Calculated properties

We ran r²SCAN on a (10-14)-oriented surface of ScNi3Ge2 in P6_3/mmc (spin-unpolarized) and found that its surface energy σ is 1.52 J/m^2.
When diaspore (aluminum oxide hydroxide) is calculated with r2SCAN+rVV10, the bulk modulus K is 160 GPa. When AlO(OH) (Pnma) is measured, the bulk modulus is 145.3 GPa (ultrasonics by Haussühl).
We ran r²SCAN on SrPt2InGe in P4/nmm and found that its volume is 21.2 Å³/atom.
We ran PBEsol on Hf6CoGa2 in P-62m and found that its formation energy per atom is -0.41 eV per atom.
When interstitial O in CaLu2O4 in Pnma is calculated with r²SCAN, the binding energy of an extra oxygen atom to the host lattice is -0.80 eV, the V(host + one O atom) − V(host) is 8.6 Å3 and the O-induced change in net cell magnetic moment (one atom added) is 0.00 Bohr magnetons.
When LuIn24Al7N32 in P1 is calculated with r2SCANh, the formation energy per atom is -0.43 eV per atom.
We ran r2SCAN+rVV10 on a (010)-oriented surface of Gd2Os in P2_1/m and found that its surface energy σ is 1.25 J/m^2.
When ScNbC2 in R-3m is calculated with r²SCAN, the theoretical density is 5.71 g/cm³, the formation energy with respect to competing phases is -39 meV per atom, the cohesive energy (E_coh) is 7.16 eV per atom and the N(E_F) is 0.13 per eV per atom.
We ran DD-RSH-CAM with spin-orbit coupling on AgAlTe2 (silver aluminium telluride) in I-42d and found that its theoretical E_g is 2.27 eV. In the lab, it shows a band gap of 2.27 eV (300 K, room-temperature measurement quoted from Tell et al.).
We ran r²SCAN on Y2Cu2In in P4/mbm and found that its bulk modulus K is 77 GPa.
We ran the study of a defect (r2SCAN+rVV10, against HSE06's band edges) on F_i in HgCdTeS in R3m and found that its E_f(defect) at E_F = (E_V + E_C)/2 for the most favorable chemical potentials is 0.38 eV and its interstitial formation energy at mid-gap (elemental reference) is -2.71 eV.
We ran r²SCAN on HgZn4TeSe4 in Imm2 and found that its total magnetic moment per atom is 0.00 Bohr magnetons per atom.
We ran r2SCAN, against HSE06's band edges on Rh_V in Ta9VO25 in I-4 and found that its donor ionization energy is 2.26 eV, its acceptor level position above E_v is 2.01 eV and its depth of the defect's deepest level from the nearer band edge is 2.01 eV.
When a (0001)-oriented surface of Ti3Al3C5 in P6_3/mmc is calculated with r²SCAN, the surface energy σ is 1.59 J/m^2.
When Mg2ZrO4 in C2/m is calculated with r²SCAN, the formation energy per atom is -3.23 eV per atom.
We ran r²SCAN on a (110)-oriented surface of Hf4NiRh in F-43m (spin-unpolarized) and found that its surface energy σ is 2.08 J/m^2.
We ran r²SCAN on Cr2P3 in C2/m (spin-unpolarized) and found that its formation energy per atom is -0.35 eV per atom.
When ScHfOs2 in Fm-3m is calculated with r2SCAN, for its lowest face, the surface energy γ is 2.60 J/m^2 and the workfunction ϕ is 4.35 eV.
We ran r2SCAN+rVV10 on KLa2Se3 in P-3m1 and found that its equilibrium crystal shape (ECS) elongation is 1, its particle flatness (Wulff model) is 1.18, its dominant facet family's share of the equilibrium crystal shape (ECS) area is 78 %, its ⟨γ⟩_Wulff is 0.55 J/m^2, its formation energy at a particle size of 5 nm is -1.990 eV per atom and its degree of sphericity of the equilibrium crystal habit is 0.84.
We ran r²SCAN on CaNiAl2 in Cmcm and found that its formation energy per atom is -0.50 eV per atom.
We ran r²SCAN on a (110)-oriented surface of Ca2Pd2Sb in C2/c and found that its surface energy σ is 0.94 J/m^2.
We ran r2SCAN+rVV10 on PbS2 (lead disulfide) in I4/mcm and found that its theoretical density is 6.42 g/cm³, its formation energy with respect to competing phases is 27 meV per atom and its cohesive energy (E_coh) is 3.51 eV per atom.
We ran BEEF-vdW, on RPBE's structures on the (11-21) surface of Ta2N in P-31m and found that its adsorption energy ΔE_O calculated with the BEEF-vdW functional is -2.79 eV.
We ran r²SCAN on InVO4 (indium orthovanadate) in I4_1/amd and found that its theoretical E_g is 3.01 eV.
We ran r²SCAN on a (20-23)-oriented surface of ErPd3Zn2 in P6_3/mmc and found that its surface energy σ is 1.45 J/m^2.
When Sr3Pt2 in R-3 is calculated with r2SCAN+rVV10, the bulk modulus K is 41 GPa.
We ran r²SCAN on Zr7Pd16Ga8Bi in Fm-3m and found that its theoretical E_g is 0.00 eV.
When the (001) surface of MgHg2CdTe4 in I-42m (another cut) is calculated with r2SCAN+rVV10, the surface energy σ is 0.89 J/m^2.
We ran r²SCAN on Mg16Cr7N24Te in Pm (remark: the magnetic order is undecided) and found that its total magnetic moment per atom is 0.17 Bohr magnetons per atom.
When Ti3CuO in Cmcm is calculated with r²SCAN, the rigidity modulus is 94 GPa and the E-modulus is 239 GPa.
When a (110)-oriented surface of Zr2TcAl in Fm-3m (slab: large) is calculated with r²SCAN, the adsorption energy E_ads of H at the r2SCAN level is -1.241 eV.
When HoTa3O9 in P2_1/m is calculated with r²SCAN, the electronic part of the relative permittivity at the r²SCAN level is 4.87.